Q: What does GGA-PBE give for La3GdPt4Bi4 (space group P-43m, No. 215) (+1.5% uniaxial strain along [001])?
A: The magnetic moment is 0.58 μB/atom.

Task: estimate the GGA-PBE result for LiCdF3 (space group Pm-3m).
Answer: lowest optical phonon frequency at Γ (imaginary shown as negative) -96.82 cm-1, mean high-frequency relative permittivity 3.401, long-wavelength refractive index n∞ averaged over polarisation directions 1.844 and optical birefringence (extraordinary minus ordinary) 0.000

Task: estimate the SevenNet-0 (machine-learned potential) result for Ge2InSbTe5 (space group Cm, No. 8) (+4.5% biaxial strain in the (100) plane).
Answer: V/N 35.0 Å3/atom

Task: estimate the GGA-PBEsol result for TaVO4 (space group P2_1/c, No. 14) (on the lattice of TaNbO4).
Answer: magnetic moment 0.33 μB/atom

Task: estimate the SevenNet-0 (machine-learned potential) result for PtPd2NiSi4 (space group Pm, No. 6).
Answer: lowest optical phonon frequency at Γ (imaginary shown as negative) 50.70 cm-1

Task: estimate the GGA-PBE result for LiRuCd2 (space group Fm-3m).
Answer: ⟨dNN⟩ 2.813 Å, unit-cell parameter a 6.497 Å and average nearest-neighbor distance at the 8-coordinate Cd site 2.813 Å

Q: What does PET-OMat-S (machine-learned potential) give for Li4Nb3Mn3Te2O16 (space group Cm, No. 8) (+2.4% uniaxial strain along [010]) (remark: not the ground state)?
A: The V/N is 12.9 Å3/atom.

Task: estimate the PBEsol+D3 result for Mg4TeO7 (space group F-43m, No. 216).
Answer: electron effective mass 0.29 m0

Task: estimate the PET-OMat-S (machine-learned potential) result for Ni2BiBr (space group P-4m2, No. 115).
Answer: elastic stiffness coefficient c44 6.56 GPa, Poisson's ratio (Voigt–Reuss–Hill average) 0.406, isotropic aggregate VP 2.970 km s⁻¹, polycrystalline transverse sound velocity 1.184 km s⁻¹ and Debye temperature (elastic) 142.5 K

As measured, LiInTe2 (tetragonal, I-42d) has a density of 4.87 g/cm³.
Q: What does GGA-PBE give for LiInTe2 (space group P-4m2, No. 115)?
A: The theoretical density is 4.638 g/cm3, the ⟨dNN⟩ is 2.776 Å, the unit-cell parameter a is 4.539 Å, the c-axis lattice parameter is 6.552 Å and the average nearest-neighbor distance at the 4-coordinate Li site is 2.752 Å.

Measurements on unstrained Ca2SnO4 (Pbam) find a volume of 13.02 Å³/atom (diffraction).
Q: What does PET-MAD-S 1.6+D3(BJ) (machine-learned potential) give for Ca2SnO4 (space group Pbam) (-1% uniaxial strain along [001])?
A: The V/N is 12.8 Å3/atom.

Q: What does GGA-PBEsol give for HfTiSi2O8 (space group I-4m2, No. 119)?
A: The calculated minimum direct band gap is 2.784 eV.